First-principles data

| Compound | Symmetry | System | lab value | Method | Remark | Result |
|---|---|---|---|---|---|---|
| Mg₂PbSiP₄ | No. 82 | at p = 10 GPa | - | r²SCAN+rVV10 | - | cell volume per atom 20.8 A^3/atom |
| NaHgB₂C₂ | No. 164 | - | - | rVV10 | doubtful: the cell is unstable against strain in DFT | elastic modulus C11 394.8 GPa; elastic modulus C12 141.4 GPa; elastic modulus C13 8.16 GPa; elastic modulus C33 89.96 GPa; elastic modulus C44 -18.51 GPa |
| ScInGa₂O₆ | No. 146 | +1% uniaxial deformation along [11̄00] | - | SevenNet-0 (machine-learned potential) | - | strain energy 0.652 meV per atom; σ (uniaxial, tension positive) 1.843 GPa |
| MgZnSi2O6 | Cm | +2% uniaxial strain along [010] | - | optB88-vdW | - | calculated Eg (direct) 3.664 eV |
| Hg₂SeTe | No. 166 | - | - | optB86b-vdW | - | D(E) averaged from about 0.2 eV below to about 0.2 eV above EF 0.553 states/eV per atom; Fermi-surface average of vF 6.821 10⁵ m/s |
| CsPt2Se3 | R-3m | +0.5% biaxial strain in the (0001) plane | - | GGA-PBE | - | hole effective mass mh* harmonically averaged over directions 1.047 m0 |
| CaFCl | No. 129 | - | - | GW (G₀W₀@PBE) | - | calculated Eg (direct) 8.838 eV |
| NiAgCuAl | No. 216 | - | - | r²SCAN+rVV10 | - | calculated energy gap 0.00 eV |
| MgZn₃Bi₂S | No. 123 | - | - | GGA-PBE | without LO-TO splitting | highest phonon wavenumber at q = 0 (without LO–TO splitting) 254 cm-1 |
| In₇AlP₈ | No. 111 | - | - | PET-OMat-S (machine-learned potential) | - | elastic modulus C44 43.57 GPa; isotropic Poisson ratio (VRH) 0.272; empirical-model Hv 4.968 GPa; longitudinal wave speed cL in a polycrystal 4.907 km s⁻¹; transverse elastic wave velocity in the polycrystal 2.745 km s⁻¹; Debye temperature (elastic) 308.5 K |
| KAlHf₂O₆ | No. 123 | - | - | GGA-PBEsol | - | cell volume per atom 13.0 A^3/atom |
| Cs₂SnGeBr₆ | No. 123 | lattice fixed to that of Cs₂SnGeI₆ | unstrained Cs2SnGeBr6 (alloy, Pm-3m): band gap 1.9 eV (diffuse reflectance) | PBEsol0 | - | calculated Eg (direct) 2.252 eV |
| Th₂Zn | No. 140 | - | - | BLYP | - | D(E) averaged from about 0.2 eV below to about 0.2 eV above EF 1.185 states/eV per atom |
| double perovskite Ba₂NiWO₆ | - | - | - | r²SCAN | - | E_form -2.65 eV atom⁻¹ |
| TaNbO5 | Pm | - | - | CHGNet 0.3.0 (machine-learned potential) | doubtful | cell volume per atom 14.3 A^3/atom |
| MgInAlO₄ | No. 74 | -1% uniaxial deformation along [001] | - | GGA-PBEsol | - | electron effective mass 0.30 m0 |